DFT results

HSEsol run on Cu₂SiTe₃ [Cc] finished: calculated band-gap energy = 0.98 eV
r²SCAN run on Rb₂Sn(SeO₄)₂ [R3̄m] finished: calculated band-gap energy = 3.54 eV
r²SCAN run on GeMoO2 [P-1], no spin finished: calculated band-gap energy = 0.00 eV
HSEsol run on La11YAu12Bi16 [P-4] finished: calculated band-gap energy = 0.76 eV
DD-r²SCANH with spin-orbit coupling run on zinc oxide finished: calculated band-gap energy = 3.19 eV; vs observed: band gap 3.2 eV (wurtzite)
HSE run on PbTiTeO₆ [P312] finished: calculated band-gap energy = 2.79 eV
GW (G0W0 from r²SCAN) run on calcium metatantalate [Pnma], start: r²SCAN finished: calculated band-gap energy = 5.58 eV; vs observed: CaTa2O6 (phase not stated): band gap 4.0 eV
HSE run on barium orthotitanate [I4/mmm] finished: calculated band-gap energy = 3.32 eV
r²SCAN run on Ta₂Ni₃Rh₃ [Pmmm] finished: calculated band-gap energy = 0.00 eV
DD-r²SCANH with spin-orbit coupling run on PbGaO(BO₃) [Pnma] finished: calculated band-gap energy = 5.12 eV
DD-r²SCANH with spin-orbit coupling run on β-gallium(III) selenide finished: calculated band-gap energy = 2.39 eV; vs observed: band gap 1.98 eV (β, 300 K, indirect, optical absorption)
HSE run on lithium tetrabromopalladate(II) [Cmce] finished: calculated band-gap energy = 2.27 eV
HSE run on Na₂HoMoO₄(PO₄) [Ibca] (remark: 4f levels left out) finished: calculated band-gap energy = 5.75 eV
HSE run on LiBaBS₃ [P2₁/c] finished: calculated band-gap energy = 3.09 eV
HSE run on NaNbO3 [R3c] finished: calculated band-gap energy = 4.32 eV; vs observed: NaNbO3 (Pbcm): band gap 3.4 eV (approximate typical value)
r²SCAN run on KSnAs [P6₃mc] finished: calculated band-gap energy = 0.66 eV; vs observed: optical gap 0.65 eV (from a Tauc plot for an indirect gap, at an unstated temperature, by diffuse reflectance)